With DFT-LDA, we obtain for ZnCdAl2Cl8 [P1] a mean atomic volume of 22.2 Å3/atom.
Calculations on ZrS2 [R-3m] with r2SCAN+D3(BJ) (remark: without LO-TO splitting) yield a maximum zone-center phonon frequency (no LO-TO splitting) of 353 1/cm. Experimentally, ZrS2 (1T trigonal, P-3m1) has a highest zone-centre phonon of 334 cm⁻¹ (300 K, micro-Raman spectroscopy).
With DFT (PBEsol), we obtain for As2SSe2 [Immm] a bulk modulus B of 54 GPa.
Calculations on LaMoGeN [P4/nmm] with DFT (PBEsol) yield an E_form of -0.73 eV/atom.